When monoclinic O19V12 in #3 is calculated with r2SCAN, the highest magnetic moment on any atom is 1.46 μB, the net magnetization is 0.32 T, the magnitude of the spin polarisation P at the Fermi energy is 36 % and the energy by which FM order is favored over the best competing order is -5 meV per magnetic atom.
We ran r2SCAN on monoclinic Cu2RaS4Th(100) in #4 and found that its specific surface energy is 0.45 J/m².
When tetragonal FLiMgO in #123 is calculated with TDDFT on the F centre (PBE0, in an embedded cluster), the mean F-center absorption energy (TDDFT) is 5.21 eV, the position of the lowest-energy component of the F-center band from time-dependent DFT is 5.18 eV and the F-center band splitting (TDDFT) is 0.08 eV.
We ran r2SCAN on orthorhombic CuKSe2TeZr in #62 and found that its formation enthalpy is -1.22 eV atom⁻¹.
When Sc4TcPt11 in I4/mmm is calculated with r2SCAN, the shear modulus of elasticity is 99 GPa and the Young's modulus (Y) is 256 GPa.
When orthorhombic Ac3BiC in #62 is calculated with r2SCAN, the mass per unit volume is 9.24 g/cm^3, the energy above the convex hull of competing phases is 114 meV atom⁻¹ and the cohesive energy Ec is 4.58 eV atom⁻¹.
When monoclinic AgAlAsFO4 in #15 is calculated with r2SCAN+rVV10, the net spin moment is 0.00 μB/atom.
When rhombohedral PPt8Te7(0001) in #160 is calculated with the study of adsorption in HSE06 (starting from r2SCAN's structures), the HSE06-calculated hydrogen adsorption energy ΔE_H is -0.25 eV.
We ran r2SCAN on the (10-1) surface of La5NSe4 in C2/m (remark: on (10−1), with the saddle 0.36 eV below the gas) and found that its ΔE‡_diss from NH3(g) (r²SCAN) is 0.00 eV.
When Ru2TiAl in Pmma is calculated with OFR2, the net spin moment is 0.00 μB/atom.
We ran HSE06+D3 on monoclinic AsCs2GaS in #12 and found that its mean atomic volume is 32.2 Å^3/atom.
When the (001) surface of KGaTe2 in C2/c (against: water) is calculated with r2SCAN+rVV10, the IE (semilocal DFT) is 4.80 eV and the semilocal EA is 3.14 eV.
We ran the study of a defect (r2SCAN+rVV10, against HSE06's band edges) on hydrogen in an interstitial position in trigonal I2Sb2Sn in #164 and found that its defect formation enthalpy at mid-gap EF under the growth conditions most favourable to the defect is 0.84 eV.
We ran r2SCAN on rhombohedral Li7O24Ta7W in #146 and found that its shear modulus of elasticity is 88 GPa and its Young's modulus (Y) is 213 GPa.
We ran QSGW with the vertex on triclinic Al2AsInSe4Zn in #1 and found that its Eg (QSGW with vertex corrections) is 3.11 eV and its lowest direct QP bandgap (QSGW incl. vertex correction) is 3.11 eV.
When tetragonal AlFe in #123 is calculated with r2SCAN, the highest magnetic moment on any atom is 2.46 μB, the net magnetization is 0.00 T, the magnitude of the spin polarisation P at the Fermi energy is 0.00 % and the energy by which FM order is favored over the best competing order is -111 meV per magnetic atom. Experiment gives AlFe (Pm-3m) an ordered moment of 0 μB (for Fe).
When a (110)-oriented surface of grossular (Al2Ca3O12Si3) is calculated with r2SCAN, the specific surface energy is 1.66 J/m².
We ran HSE06 on tetragonal As2BaSn in #122 and found that its theoretical smallest valence-to-conduction band separation at the same k-point is 0.91 eV.
When monoclinic C8Ta4Y4Zr3 in #12 is calculated with r2SCAN, the bulk modulus is 133 GPa.
We ran r2SCAN on orthorhombic AsCuS5Sc3Si5Zr4 in #63 and found that its mean atomic volume is 17.5 Å^3/atom.
When hexagonal Ba2PtSe in #194 is calculated with r2SCAN+rVV10, the net spin moment is 0.00 μB/atom.
When orthorhombic GeO5Sc2 in #58 is calculated with HSE06, the theoretical electronic band gap is 6.06 eV.
We ran r2SCAN+rVV10 on tetragonal As4CsPd6Rh4Zn4 in #123 and found that its surface energy for the energetically favored orientation and termination is 0.49 J/m² and its work function of the most stable termination of the lowest-energy surface is 1.02 eV.
We ran r2SCAN on the (001) surface of Mg3Rh2Cu2CdSb4 in P-4m2 (remark: on the first side of (001), next to Cu) and found that its ΔE‡_diss(H2*, r²SCAN) is 0.63 eV, its ΔE‡_diss from H2(g) (r²SCAN) is 0.49 eV and its transition-state energy ETS for dissociative adsorption of H2 (r²SCAN) is 0.49 eV.
We ran r2SCAN on tetragonal B2Ir5MnY2(201) in #127 and found that its specific surface energy is 1.96 J/m².
When triclinic Ba5F21Mo4O8Sb in #1 is calculated with r2SCAN, the shear modulus of elasticity is 22 GPa and the Young's modulus (Y) is 53 GPa.
When monoclinic AlGaO3(10-1) in #13 is calculated with r2SCAN, the IP is 6.73 eV.
We ran band alignment in G0W0 (on r2SCAN's bands) on orthorhombic B4Mg(210) in #62 (remark: about 1.6 eV less on a face of like energy) and found that its quasiparticle ionisation energy (IE) from G_0W_0 is 4.31 eV and its EA (G0W0) is 3.52 eV.
When cubic SbTi6Zn in #200 is calculated with r2SCAN+rVV10, the bulk modulus is 115 GPa.
When rhombohedral MoO3(11-20) in #161 is calculated with r2SCAN+U, the IP is 8.42 eV. In the lab, MoO3 (Pnma) shows an ionisation energy of 9.5 eV.
We ran r2SCAN on rhombohedral MoN3NbTi(11-23) in #146 and found that its specific surface energy is 3.02 J/m².
We ran r2SCAN+rVV10 on Sn2TeSe in R-3m and found that its mass per unit volume is 6.33 g/cm^3, its cohesive energy Ec is 3.38 eV atom⁻¹ and its DOS(EF) is 0.006 per eV per atom.